Computed values

Within revPBE, W₅MoN₆ (P-6m2) (biaxial ε∥ = +1%, (0001) plane) is found to have a mean density of states in a window of roughly ±0.4 eV centred on EF of 0.554 states/eV per atom.
In₂Ga₂SSe₃ (P3m1) was studied in PBE+D4 (remark: doubtful: the cell isn't fully relaxed), where its mean atomic volume equals 26 Å^3/atom.
LaPb₂TaO₆ (C2/m) was studied in PET-OMat-S (machine-learned potential), where its mean atomic volume equals 16 Å^3/atom.
ZrTiO4 (P-4m2) was studied in PBE (remark: doubtful: it includes the strain energy of another functional's geometry), where its formation energy equals -3.1 eV per atom. Measurements on ZrTiO4 (alloy, Pbcn) find a formation enthalpy of -3.497 eV/atom (298 K, oxide-melt solution calorimetry).
InGaN₂ (P3m1) (+2.4% strain applied along the [0001] axis) was studied in PBE+D3 (remark: doubtful: the gap is so narrow that the bands may be crossed or inverted), where its calculated minimum vertical band gap equals 0.070 eV. When In0.5Ga0.5N (alloy, wurtzite, P63mc) is measured, the band gap is 1.75 eV (film, 295 K, optical absorption).
Within PBEsol, RbLiMgF₄ (P4/mmm) is found to have a mean atomic volume of 15 Å^3/atom.
Ga₂GeSiO₇ (Cm) was studied in MACE-MPA-0 (machine-learned potential), where its lowest zone-centre optic mode frequency (negative when imaginary) equals -34.59 1/cm.
Cd3HgS2Se2 (Pm) was studied in PBE, where its formation energy equals -0.5 eV per atom.